Simulation summary

At the PBE level, Pd4Se (space group P-421c) (uniaxial strain ∥ [001]: +1.5%, transverse dimensions constant) shows a calculated band gap of 0.0 eV. In experiments on unstrained Pd4Se (P-421c), the band gap is 0 eV (a metal, no gap). According to PBE, CaSrRu2O6 (space group Imm2) has a calculated band gap of 0.0 eV. At the vdW-DF-cx level, yttrium monoaluminate (space group R-3) (+1.5% (0001) biaxial strain) shows a calculated band gap of 4.7 eV. According to PBEsol, YSc6N7 (space group C2/m) ((010) biaxial strain, ε_∥ = +2%, ε_⊥ = 0) has a calculated band gap of 0.0 eV. At the PBE level, BaSrMg4Bi4 (space group P-3m1) (+1.2% [1-100] uniaxial strain) (remark: doubtful) shows a calculated band gap of 0.4 eV. According to revTPSS, L10 titanium monoaluminide has a calculated band gap of 0.0 eV. Measurements on TiAl (phase not stated) find a band gap of 0 eV (metallic, no gap). According to PBE0, sulvanite-type Cu3TaSe4 (space group P-43m) has a calculated band gap of 3.3 eV. Experiment gives it a band gap of 2.43 eV (powder, optical absorption). According to PBE+D3(BJ), Na2Ga2Se3Te (space group R3m) has a calculated band gap of 0.0 eV. At the PBE level, Sc3GaO6 (space group R3) (fixed In3GaO6 cell) shows a calculated band gap of 3.8 eV. At the PBEsol level, HgBa2Ca2Zn3O8 (space group P4/mmm) shows a calculated band gap of 0.0 eV. At the GLLB-SC level, Cd2ZnSe3 (space group P3m1) shows a calculated band gap of 1.5 eV. Experimentally, Cd2ZnSe3 (alloy, P63mc) has a band gap of 1.99 eV (295 K, photoluminescence). At the GW (G0W0@PBE) level, CdZnTe2 (space group P3m1) shows a calculated band gap of 1.6 eV. According to LDA, ordered Sc0.5Al0.5N (space group P4/mmm) has a calculated band gap of 0.5 eV. At the PBE level, NbAl2 (space group Fm-3m) shows a calculated band gap of 0.0 eV. At the mBJ level, In3P2As (space group C2221) shows a calculated band gap of 1.1 eV. At the rVV10 level, Cu2Bi2PNCl2 (space group R3m) (under an applied pressure of 1.5 GPa) shows a calculated band gap of 0.0 eV. According to LDA, TiPdSi4 (space group R-3m) has a calculated band gap of 0.0 eV. According to GLLB-SC, ordered Cd0.5Zn0.5S (space group P63mc) (-1% (10-10) biaxial strain) has a calculated band gap of 2.7 eV. According to r2SCAN, PtCu3 (space group C2/m) (-1.5% (100) biaxial strain) has a calculated band gap of 0.0 eV. Experiment gives unstrained PtCu3 (disordered fcc (A1), Fm-3m) a band gap of 0 eV (metallic, no gap). At the HSEsol level, AgAlSSe (space group R3m) (+1.5% (0001) biaxial strain) shows a calculated band gap of 0.2 eV. At the PBE0@PBE level, ordered Sn0.5Si0.5O2 (space group P2) shows a calculated band gap of 4.7 eV. According to HSE06@PBE, calcite-type nitrate of soda (under an applied pressure of 6 GPa) has a calculated band gap of 5.3 eV. At the GLLB-SC level, Ga3PAs2 (space group P3m1) (P3m1 ordering, 17% unlike pairs) shows a calculated band gap of 1.1 eV. According to HSE06, LiF2H (space group R-3m) has a calculated band gap of 10.3 eV.